Task: estimate the r²SCAN result for Mg4GaSn5(110) surface (P4/mmm, No. 123) (7.1 Å film).
Answer: average nearest-neighbor distance ⟨dNN⟩ 3.116 Å, vertical distance between the film's topmost and bottommost nuclei 4.857 Å and min. internuclear distance 3.069 Å

Task: estimate the PBEsol result for a neutral In-on-Pd antisite defect (In(Pd)) in HfPdIn2 (P4/mmm, No. 123) (32-atom cell).
Answer: D(E) averaged from about 0.4 eV below to about 0.4 eV above EF 0.392 states/eV per atom

Task: estimate the PBEsol result for Li incorporated on the Zn sublattice (Li(Zn)) in Nb2ZnAl3 (P6_3/mmc, No. 194) (1 in 6).
Answer: D(E) averaged from about 0.4 eV below to about 0.4 eV above EF 0.362 states/eV per atom

Task: estimate the r2SCAN+rVV10 result for P substituting for N (site 1 of 4) in Al2B5N7 (C2) (7.14% P) (remark: doubtful: the cell isn't fully relaxed).
Answer: computed maximum gap around the Fermi energy 3.277 eV and computed occupied-unoccupied gap 3.277 eV

Task: estimate the r²SCAN result for Mg4CdHg5Te10 (C2).
Answer: formation enthalpy -0.57 eV per atom

Task: estimate the r2SCAN+SOC result for Zn incorporated on the Ga sublattice (Zn(Ga)) (site 2 of 3) in Y2IrPd3Ga4 (P-4m2, No. 115) (1 in 12).
Answer: D(E) averaged from about 0.4 eV below to about 0.4 eV above EF 0.512 states/eV per atom

Q: What does PBEsol give for a neutral vacancy on the S sublattice (V(S)) (next to 2 Mn and 1 Ti) in a sheet of TiMn2S6 (27-atom cell)?
A: The WF is 5.65 eV.

Q: What does HSE06 give for ordered CdSe0.5S0.5 (P3m1, No. 156)?
A: The computed VBM–CBM gap is 1.73 eV.

Q: What does r²SCAN give for a neutral S vacancy in Li2PbSnS2Se2 (C2) (32-atom cell)?
A: The average outward displacement of the defect's nearest neighbors is 0.023 Å and the largest displacement magnitude among host-lattice atoms is 0.523 Å.

Q: What does rVV10 give for a neutral vacancy on the Sc sublattice (V(Sc)) (4-fold site) in Sc2I3 (C2/m, No. 12) (30-atom cell)?
A: The M_tot per cell is 3 μ_B and the largest single-site spin moment (m_max) is 0.349 μ_B.

Q: What does HSE06 give for a neutral vacancy on the As sublattice (V(As)) (next to 2 Al and 2 Ga) in ordered Ga2.5Al0.5N2As (Cm, No. 8) (36-atom cell)?
A: The computed maximum gap around the Fermi energy is 0.398 eV and the computed occupied-unoccupied gap is 0.000 eV.

Task: estimate the PBEsol result for Ta2Nb4CN5(100) surface (C2/m, No. 12) (5.6 Å film).
Answer: γ_surf 2.65 J/m^2

Q: What does r²SCAN give for Ru incorporated on the Ge sublattice (Ru(Ge)) in MgGeO3 ilmenite (1 in 8)?
A: The M_tot per cell is 2 μ_B and the largest single-site spin moment (m_max) is 1.566 μ_B.

Q: What does r²SCAN give for KNa2CrO4(100) surface (I-42m, No. 121) (14.4 Å film)?
A: The ionization potential is 3.90 eV.

Q: What does LDA give for Cd incorporated on the Ag sublattice (Cd(Ag)) in Ag3NbS4 (P-43m, No. 215) (1 in 12) (remark: doubtful)?
A: The M_tot per cell is 0.001 μ_B and the largest single-site spin moment (m_max) is 0.000 μ_B.

Q: What does HSE06 give for a neutral He interstitial defect (He(i)) in K2PdTe2 (C2/m, No. 12) (35-atom cell)?
A: The computed maximum gap around the Fermi energy is 0.921 eV and the computed occupied-unoccupied gap is 0.921 eV.

Task: estimate the r²SCAN result for the (010) surface of Al2NP (Cm) (6.9 Å film).
Answer: electron affinity χ 3.49 eV

Q: What does r²SCAN give for HgS(100) surface (Pmn2_1, No. 31) (9.6 Å film)?
A: The absorptance of the freestanding film at 589 nm is 4.494 % and the absorptance of the freestanding film at 193 nm is 11.51 %.

Q: What does HSE12s give for Zn incorporated on the Fe sublattice (Zn(Fe)) in FeIn2Se4 (I-42m, No. 121) (1 in 5)?
A: The M_tot per cell is 16 μ_B and the largest single-site spin moment (m_max) is 3.651 μ_B.

Q: What does HSE06 give for Na6AsBi(11-20) surface (P-6m2, No. 187) (10.5 Å film)?
A: The average nearest-neighbor distance ⟨dNN⟩ is 2.979 Å, the vertical distance between the film's topmost and bottommost nuclei is 8.786 Å and the min. internuclear distance is 2.835 Å.

Q: What does HSE12s give for Ni incorporated on the Cu sublattice (Ni(Cu)) in Hf3Cu (P4/mmm, No. 123) (1 in 8)?
A: The D(E) averaged from about 0.4 eV below to about 0.4 eV above EF is 0.770 states/eV per atom.

Task: estimate the PBEsol result for Fe2SnF6 (C2/m).
Answer: mass density 4.584 g cm⁻³, average nearest-neighbor distance ⟨dNN⟩ 2.071 Å and average distance d_avg from Fe to the 6 nearest atoms 2.064 Å

Task: estimate the optB88-vdW result for Ba5AgZn4(110) surface (P4/mmm, No. 123) (11.3 Å film).
Answer: D(E) averaged from about 0.2 eV below to about 0.2 eV above EF 0.847 states/eV per atom

Task: estimate the EAM (force field) result for Ta3Al (Cmcm, No. 63) (remark: doubtful: it relaxed to a cell whose proportions differ from the given one's by over 8%).
Answer: mean atomic volume 18.3 Å³/atom

Task: estimate the r²SCAN result for Ti7Nb3(110) surface (C2/m, No. 12) (13.0 Å film).
Answer: WF 3.86 eV

Q: What does DD-RSH-CAM give for Pd substituting for Ag in chalcopyrite AgGaS2 (I-42d) (25% Pd)?
A: The computed maximum gap around the Fermi energy is 2.560 eV, the computed occupied-unoccupied gap is 2.560 eV, the M_tot per cell is 1 μ_B and the largest single-site spin moment (m_max) is 0.743 μ_B.
Measurements on undoped AgGaS2 (I-42d) find a band gap of 2.7 eV (77 K, photoluminescence excitation).

Task: estimate the PBEsol result for Ag3In(100) surface (Pmmn, No. 59) (4.7 Å film).
Answer: γ_surf 0.83 J/m^2

Task: estimate the r²SCAN result for a neutral vacancy on the Al sublattice (V(Al)) in Ca3ZnAl3Sn2 (P31m, No. 157) (27-atom cell).
Answer: D(E) averaged from about 0.4 eV below to about 0.4 eV above EF 0.276 states/eV per atom

Task: estimate the r2SCAN+SOC result for a neutral vacancy on the Al sublattice (V(Al)) (next to 1 As and 3 Sb) in In3Al3As2Sb4 (Cm, No. 8) (36-atom cell, from the pure elements) (remark: doubtful: it includes the strain energy of another functional's geometry).
Answer: E_f 1.90 eV

Q: What does r2SCAN+SOC give for Cs4Tl2Rh2BrCl11 (P4mm) (far pair) (remark: doubtful: it includes the strain energy of another functional's geometry)?
A: The pair interaction energy (negative = attractive) is 0.040 eV.

Task: estimate the r²SCAN result for GaAl5As4Sb2 (P3m1).
Answer: length of lattice vector a 4.118 Å and lattice parameter c 20.41 Å

Task: estimate the HSE06 result for the (001) surface of RbSiH3 (P21/m) (13.2 Å film).
Answer: electron affinity χ 1.68 eV